cubic RhIrFeSc (F-43m), (110)-oriented surface, 8.7 Å film; BEEF-vdW; calculated E_gap 0.00 eV
rhombohedral Al2Co2Ti (R3m); HSE; calculated E_gap 0.00 eV
orthorhombic NiO2F (C222_1); HSE (remark: doubtful: a missing or small moment may come from starting with too little spin, or none); calculated E_gap 0.00 eV
lanthanum cobalt phosphide oxide (LaCoPO), slab model of the (100) surface, about 10 Å thick, with Lu for the outermost La; HSE; calculated E_gap 0.00 eV
tetragonal IrMo (P4/mmm), (110)-oriented surface, 7.7 Å film; DFT-LDA; calculated E_gap 0.00 eV [expt.: bulk IrMo (Pmma): band gap = 0 eV (a metal, no gap)]
Pb2SnSSe2 (P-3m1); HISS; calculated E_gap 0.54 eV
trigonal MnTiBa2Se6 (P-3m1); TM; calculated E_gap 0.00 eV
tetragonal ZnAuPtPd (I4/mmm); HSE; calculated E_gap 0.00 eV
rhombohedral PtCsF6 (R-3m), (11-20)-oriented surface, 4.0 Å film; HSEsol+SOC; calculated E_gap 0.00 eV
tetragonal SnPd2La2 (P4/mbm); HSE; calculated E_gap 0.00 eV
rhombohedral barium fluosilicate (BaSiF6) (R-3m), (11-20)-oriented surface, 10.8 Å film; HSEsol+SOC; calculated E_gap 9.22 eV
tetragonal PdSrSi3 (I4mm), (100)-oriented surface, 6.4 Å film; HSEsol; calculated E_gap 0.00 eV
orthorhombic Zn4MgO5 (Immm), (010)-oriented surface, 8.5 Å film; r2SCAN+D3(BJ); calculated E_gap 1.82 eV [expt.: Zn0.8Mg0.2O (alloy, wurtzite, P63mc): optical gap = 3.75 eV (film, 300 K, nominal composition, Mg fraction 0.1725 by EDX, Tauc plot of absorption)]
cubic AuSrP (P2_13); HSE; calculated E_gap 1.16 eV
cubic InTa4Se4S4 (F-43m); HSE; calculated E_gap 0.00 eV
PdAu2 (R-3m); BEEF-vdW; calculated E_gap 0.00 eV
AuLaGe, slab model of the (11-20) surface, about 9 Å thick (on the ordered crystal's own axes), with Ag for the outermost Au; HSE; calculated E_gap 0.00 eV
trigonal lutetium oxyselenide (Lu2O2Se) (P-3m1); DFT-LDA; calculated E_gap 1.89 eV
cubic BiSn4In4Sb3 (P-43m); r2SCAN+D3(BJ); calculated E_gap 0.00 eV
rhombohedral Pt6ScMg8 (R-3); optB88-vdW; calculated E_gap 0.00 eV
YTi2Ir2 (I4/mmm), (100) surface, 4.2 Å film; r²SCAN; calculated E_gap 0.00 eV
monoclinic Ga2Cu4Au5 (C2/m), (100)-oriented surface, 12.8 Å film; GAM; calculated E_gap 0.00 eV
chromium(III) phosphide (CrP), slab model of the (100) surface, about 9 Å thick, with V for the outermost Cr; HSE; calculated E_gap 0.00 eV
In2Te, slab model of the (110) surface, about 12 Å thick, with Ag for the outermost In; DFT-LDA; calculated E_gap 0.00 eV
tetragonal Ti2Ba3O6 (I4/mmm), (101)-oriented surface, 7.8 Å film; HSE; calculated E_gap 0.00 eV
Rb2MgClBr3 (Immm), (100) surface, 7.5 Å film; GGA-PBEsol; calculated E_gap 3.38 eV
monoclinic vanadium trifluoride oxide (VOF3) (P2_1/c), ultrathin sheet, 2 layers; r2SCAN+D3(BJ); calculated E_gap 3.87 eV
orthorhombic B3PN2 (Cmcm); rev-vdW-DF2; calculated E_gap 0.62 eV
orthorhombic MnMgTeSe (Pmm2); DFT-LDA; calculated E_gap 0.16 eV
orthorhombic copper(II) metasilicate (CuSiO3) (Pmma); HSE06+D3(BJ) (remark: not the ground state); calculated E_gap 3.80 eV [expt.: CuSiO3 (dehydrated dioptase, R-3): band gap = 3.52 eV (powder, 300 K, UV-VIS reflectance)]
Y3Zn2Ga (P4/mmm), (110) surface, 9.9 Å film; TASK; calculated E_gap 0.00 eV
tetragonal HgMgTe2 (I-42d), (110)-oriented surface, 9.1 Å film; r²SCAN; calculated E_gap 1.84 eV